DFT results

zinc indium telluride (#82) by optB88-vdW → formation energy -0.36 eV per atom
β-manganese sulfide (#216) by vdW-DF-cx → lattice constant a 5.408 Å; vs lab value: a = 5.6 Å (zincblende, 298 K, red form)
L21 Ru2HfSn by AM05 → volume 16.1 Å³ per atom
K2ReH9 (P-62m) by BEEF-vdW → calculated band gap 5.30 eV
bismuthinite (Bi2S3) (Pnma) by BEEF-vdW → lattice constant a 11.923 Å, lattice constant b 4.049 Å, lattice constant c 11.331 Å; vs lab value: a = 11.345, b = 3.994, c = 11.193 Å (diffraction, on the paper's own axes)
Mg3(BO3)2 (Pnnm) by LDA → lattice constant a 4.456 Å, lattice constant b 5.309 Å, lattice constant c 8.329 Å; vs lab value: a = 4.497, b = 5.398, c = 8.416 Å (diffraction, on the paper's own axes)
rutile SnO2 (P42/mnm) by r²SCAN, harmonic (remark: without LO-TO splitting) → highest zone-center phonon 764 cm⁻¹; vs lab value: highest zone-centre phonon = 781 cm⁻¹ (Raman)
Rb3Sb2Br9 (#164) by RPBE → lattice constant a 8.347 Å, lattice constant c 10.203 Å; vs lab value: a = 7.939, c = 9.718 Å (diffraction)
dicalcium magnesium disilicate (#113) by HSE06+D3 → lattice constant a 7.758 Å, lattice constant c 4.947 Å; vs lab value: a = 7.843, c = 5.01 Å (melilite, 298 K, X-ray diffraction)
K3B6O10Cl (R3m), on the r2SCAN structure by G₀W₀@r²SCAN → calculated band gap 8.95 eV
Tl2Hg3S4 (#15) by r²SCAN+D3 → lattice constant a 11.583 Å, lattice constant b 6.729 Å, lattice constant c 13.071 Å, cell angle β 114.75 degrees
KOs2O6 (Fd-3m) by vdW-DF-cx → magnetic moment 0.00 μB per atom
2-manganese tetraphosphide by r²SCAN+D3 → formation energy -0.40 eV per atom
Ba(IO3)2·H2O (C2/c) by rev-vdW-DF2 → calculated band gap 3.57 eV
galena (lead sulfide) by r²SCAN-L → calculated least direct gap 0.72 eV; vs lab value: smallest direct gap = 0.41 eV (rocksalt, 300 K)
brucite Mg(OH)2 (P-3m1) by B3LYP (remark: the highest polar mode's) → TO phonon at Γ 3872 cm⁻¹